[GGA-PBE] open-framework Si (Si24) (Cmcm), -3% biaxial strain in the (100) plane: theoretical Eg (direct) = 0.411 eV [experimental value: unstrained Si (Cmcm): smallest direct gap 1.39 eV (powder, optical absorption edge)]
[PW91] orthorhombic AlB2GaN4 (Amm2), -1% uniaxial strain along [001]: theoretical Eg (direct) = 3.230 eV
[GW (G0W0 from PBE)] trigonal AlInSb2 (P3m1): theoretical Eg (direct) = 1.009 eV
[PBEsol+D3(BJ)] monoclinic NaSb (P21/c): theoretical Eg (direct) = 0.571 eV [experimental value: band gap 0.8 eV (monoclinic, approximate)]
[B3LYP] PbTiO2S (P4/mmm), on the lattice of CaTiO2S: theoretical Eg (direct) = 1.019 eV
[HSE] trigonal InN3ScY (P3m1), +3% biaxial strain in the (0001) plane, other dimensions held: theoretical Eg (direct) = 2.899 eV
[r²SCAN+D3(BJ)-ATM] orthorhombic AlB3N4 (Imm2): theoretical Eg (direct) = 3.368 eV
[GGA-PBEsol] tetragonal C5N8Sn (I-4): theoretical Eg (direct) = 1.242 eV